First-principles data

formula  symmetry  system  theory  remark  result  measured
ScGa3Al3N7  Cm  -  HSE06  -  computed largest Eg near the Fermi energy 4.000 eV; computed HOMO-LUMO gap 4.000 eV  -
Ba5Bi2O2  P4/mmm  neutral barium vacancy (V_Ba) (14-fold site), 36-atom host supercell  HSE06  -  computed largest Eg near the Fermi energy 0.777 eV; computed HOMO-LUMO gap 0.000 eV  -
Sr3Fe3Si2NbO14  P321  germanium dopant on a silicon site (Ge_Si), 1 of 6 replaced  PBEsol  not the ground state  computed largest Eg near the Fermi energy 0.737 eV; computed HOMO-LUMO gap 0.737 eV  -
digallium pentatelluride  I4/m  vanadium dopant on a tellurium site (3-fold site), 1 of 20 replaced  HSE06  -  computed largest Eg near the Fermi energy 0.623 eV; computed HOMO-LUMO gap 0.623 eV; net spin magnetisation per cell 3 Bohr magnetons; maximum site-projected spin moment 2.642 Bohr magnetons  Ga2Te5 (I4/m): smallest direct gap = 1.36 eV (film, optical absorption corrected for scattering)